## ordered Mg<sub>1.5</sub>Zn<sub>0.5</sub>GeO<sub>4</sub> (P-3m1, no. 164)
HSE06 results
calculated min. direct gap: 5.091 eV

## BeHg<sub>3</sub>S<sub>4</sub> (I-42m, no. 121), under biaxial strain of +1% in the (001) plane
evGW0@r2SCAN results
calculated min. direct gap: 1.373 eV

## ordered YIn<sub>1.5</sub>Ga<sub>1.5</sub>N<sub>4</sub> (P3m1, no. 156), lattice parameters set to Sc<sub>2</sub>In<sub>3</sub>Ga<sub>3</sub>N<sub>8</sub> values
r2SCAN results
calculated min. direct gap: 1.138 eV

## ordered Mg<sub>0.4</sub>Hg<sub>0.2</sub>Zn<sub>0.4</sub>Te (R3m, no. 160)
r2SCAN+D3(BJ) results
calculated min. direct gap: 1.064 eV

## Y6MoO12 (R-3), +1.5% uniaxial strain along [11-20]
HSEsol results
calculated min. direct gap: 3.678 eV

## GaAlInB<sub>2</sub>N<sub>5</sub> (Cm, no. 8), under biaxial strain of -2.4% in the (001) plane
HSE06 results
calculated min. direct gap: 3.280 eV

## Cs<sub>2</sub>AuCl (P4/mmm, no. 123)
r2SCAN+D3(BJ) results
calculated min. direct gap: 3.076 eV

## germanium monophosphide (R3m, no. 160)
HSE06 results
remark: doubtful
calculated min. direct gap: 1.719 eV
experiment: GeP (C2/m): band gap = 0.9 eV

## ordered PbSe<sub>0.8</sub>Te<sub>0.2</sub> (C2/m, no. 12)
PBEsol results
calculated min. direct gap: 0.272 eV

## PbZn<sub>4</sub>Te<sub>5</sub> (Imm2, no. 44), lattice parameters set to HgZn<sub>4</sub>Te<sub>5</sub> values
mBJ results
calculated min. direct gap: 2.091 eV

## KSr2O6I (R-3), -1.5% biaxial strain in the (11-20) plane
DD-RSH-CAM results
calculated min. direct gap: 7.578 eV

## RbH<sub>2</sub>PO<sub>3</sub>S (Cm, no. 8), lattice parameters set to KH<sub>2</sub>PO<sub>3</sub>S values
HSE06 results
calculated min. direct gap: 6.201 eV

## germanium(IV) sulfide (I-42d, no. 122), under biaxial strain of +1.5% in the (001) plane
HISS results
calculated min. direct gap: 4.618 eV
ΔE vs. the undeformed cell: 0.703 meV per atom
average of the two in-plane principal stresses (tension taken as positive): 0.309 GPa

## B<sub>3</sub>AlSb<sub>3</sub>As (Amm2, no. 38), at 1.5 gigapascals
OFR2 results
calculated min. direct gap: 0.593 eV

## α-rhombohedral elemental boron, (0001) plane strained biaxially by +2.4%, remaining dimensions unchanged
HSE06 results
calculated min. direct gap: 2.997 eV
experiment: B (amorphous): smallest direct gap = 2.08 eV (298 K, onset of direct absorption, tentative assignment, 0.37 um film, optical absorption)

## Al<sub>3</sub>AsSb<sub>2</sub> (P3m1, no. 156), at 2 gigapascals
LDA results
calculated min. direct gap: 0.394 eV

## Mg2In3AlO8 (R-3m), on the lattice of Cd2In3AlO8
r2SCAN results
calculated min. direct gap: 2.381 eV

## Mg4Si3GeN8 (P1), +1.2% uniaxial strain along [010]
PBE0 results
calculated min. direct gap: 6.170 eV

## ordered Ga<sub>0.5</sub>Al<sub>0.5</sub>As (Pmn2<sub>1</sub>, no. 31)
LMBJ results
calculated min. direct gap: 1.776 eV

## ordered BeCdSe<sub>1.5</sub>S<sub>0.5</sub> (Cm, no. 8), lattice parameters set to Be<sub>2</sub>Zn<sub>2</sub>Se<sub>3</sub>S values
AK13 results
calculated min. direct gap: 3.402 eV

## HfTeH<sub>2</sub> (R-3m, no. 166)
r2SCAN+rVV10 results
calculated min. direct gap: 0.633 eV

## aluminium sulphide (Pbcn, no. 60)
HSE06 results
calculated min. direct gap: 3.850 eV
experiment: Al2S3 (P61): band gap = 4.1 eV

## AlBN<sub>2</sub> (P3m1, no. 156), at 2 gigapascals
PBEsol+D3 results
calculated min. direct gap: 5.293 eV

## In2Al3N5 (R3m), +2% biaxial strain in the (0001) plane
DD-RSH-CAM results
calculated min. direct gap: 2.523 eV

## LaLu3N2Se2F2 (Cm), +1% biaxial strain in the (010) plane, other dimensions held
DD-r2SCANH+SOC results
calculated min. direct gap: 3.209 eV

## Sc<sub>2</sub>GaN<sub>3</sub> (I4/mmm, no. 139), (001) plane strained biaxially by +2%, remaining dimensions unchanged
HSE06 results
calculated min. direct gap: 1.641 eV
ΔE vs. the undeformed cell: 12.00 meV per atom
average of the two in-plane principal stresses (tension taken as positive): 8.601 GPa

## LiNbRhGa (F-43m)
PBE0 results
calculated min. direct gap: 2.163 eV

## NaPS2 (C2/c)
DSH results
calculated min. direct gap: 2.504 eV

## ordered Sn<sub>0.5</sub>Si<sub>0.5</sub>O<sub>2</sub> (I-4, no. 82), at 10 gigapascals
r2SCAN results
calculated min. direct gap: 3.746 eV

## ZnCd3Te4 (R3m)
r2SCAN0 results
calculated min. direct gap: 2.507 eV

## hexagonal diamond Si (P63/mmc), +1% biaxial strain in the (11-20) plane
GW (G₀W₀@r2SCAN) results
calculated min. direct gap: 1.741 eV
experiment: unstrained Si (Fd-3m): smallest direct gap = 3.4 eV (300 K)

## Mg2Cd3S4Se (R3m)
N12-SX results
calculated min. direct gap: 2.278 eV